Computed values

As2NiPdZn2 in #115, +1.5% uniaxial deformation along [100]; PET-OMat-S (machine-learned potential) (remark: without LO-TO splitting); highest zone-center phonon frequency 216 cm-1
rocksalt OZn; PET-OMat-S+D3(BJ) (machine-learned potential); volume 10.0 Å³/atom; vs experimental value: OZn (P63mc): volume = 11.90 Å³/atom (293 K, diffraction)
B2PAs in I-42d; r²SCAN; shear modulus (Hill average) 155.4 GPa; Young's modulus (Hill average) 350.2 GPa; elastic constant C11 326.3 GPa; elastic constant C12 70.70 GPa; elastic constant C13 72.10 GPa
BiInS3 in #11, ε_biax = -1.6% in the (010) plane; DD-RSH-CAM; theoretical band gap 1.99 eV; vs experimental value: BiInS3 (Pnma): band gap = 1.3 eV (film, 500 nm, optical absorption)
HfTe2 in #186, pressure: 6 GPa; rev-vdW-DF2 (remark: without LO-TO splitting); highest zone-center phonon frequency 202 cm-1
AlClH in #139, fixed InHCl cell; LDA; theoretical band gap 2.08 eV
CdMg2O4Zn in #121, ε_biax = +0.8% in the (001) plane; PBEsol (remark: without LO-TO splitting); highest zone-center phonon frequency 515 cm-1
Al4Co5Ge in #123; BEEF-vdW; net magnetic moment 0.14 μB/atom